DFT results

GGA-PBEsol gives Mo2WNb (Cmmm, No. 65) a lowest optical phonon frequency at Γ (imaginary shown as negative) of 97.62 cm-1, an electron-phonon interaction constant lambda of 0.255 and an electron MFP at room temperature of 19.05 nm.
SevenNet-l3i5 (machine-learned potential) predicts that IrAl3 (P63/mmc) (-1.5% biaxial strain in the (0001) plane) has an E(ε) − E(0) of 7.042 meV/atom and a mean in-plane stress (negative in compression) of -4.904 GPa.
GGA-PBEsol predicts that inverse perovskite InSc3C has a density ρ of 4.761 g/cm^3, a mean nearest-neighbor separation of 2.438 angstrom, a unit cell dimension a of 4.502 angstrom and a ⟨dNN⟩ (C site, 6-fold coordination) of 2.251 angstrom. In experiments on it, a = 4.54 Å (powder).
SCAN predicts that D03 Mg3La has a V/N of 26.1 Å^3/atom. Measurements on Mg3La (Fm-3m) find a volume of 26.29 Å³/atom (diffraction).
GGA-PBEsol gives K4I3Cl (Pm-3m, No. 221) a mean clamped-ion dielectric constant of 2.793, a long-wavelength index of refraction (isotropic average) of 1.671 and a birefringence (ne − no) of 0.000.
PBEsol on HSE06 bands with spin–orbit coupling gives B2NP (I-42d) (+1% biaxial strain in the (110) plane) (remark: doubtful) a μh (300 K, directional average) of 124.2 cm²/Vs.
PET-MAD-S 1.6 (machine-learned potential) gives VTi2C3 (I4/mmm, No. 139) a V/N of 9.8 Å^3/atom.
GGA-PBEsol predicts that wurtzite SiGe (P63mc) has a bulk modulus B0 of 82 GPa.
GGA-PBEsol gives Nb3HfC4 (Pm-3m, No. 221) a formation enthalpy of -0.75 eV/atom.
GGA-PBE predicts that Cu2BaS2 (I4/mmm, No. 139) has a V/N of 19.6 Å^3/atom. In experiments on Cu2BaS2 (Pnma), the volume is 19.67 Å³/atom (diffraction).
GGA-PBEsol gives CuRhAl2 (P4/mmm) a bulk modulus B0 of 172 GPa.
GGA-PBEsol predicts that stishovite (SiO2) (under an applied pressure of 16 GPa) (remark: without LO-TO splitting) has a maximum zone-center phonon frequency (no LO-TO splitting) of 990 cm-1. Experiment gives SiO2 (rutile (stishovite), P42/mnm) at ambient pressure a highest zone-centre phonon of 967 cm⁻¹ (Raman scattering).
GGA-PBEsol predicts that cubic BN (+2% biaxial strain in (111), no Poisson relaxation) has a hole eff. mass (directional harmonic avg.) of 0.560 m_e, an E(ε) − E(0) of 14.79 meV/atom and a mean in-plane stress (negative in compression) of 19.53 GPa.
PBE+D3 gives AlGaN2 (P3m1, No. 156) ((11-20) biaxial strain, ε = -1%) a V/N of 10.9 Å^3/atom.
GGA-PBE predicts that AgFe3 (Pm-3m, No. 221) has a net magnetic moment μ of 1.88 Bohr magnetons per atom.
GGA-PBEsol gives HfSiS (P4/nmm, No. 129) a C44 of 98.82 GPa, an isotropic Poisson ratio (VRH) of 0.220, a longitudinal sound velocity vl (polycrystalline) of 5.910 km/s, a polycrystalline transverse sound velocity of 3.541 km/s and a ΘD (elastic) of 461.4 K.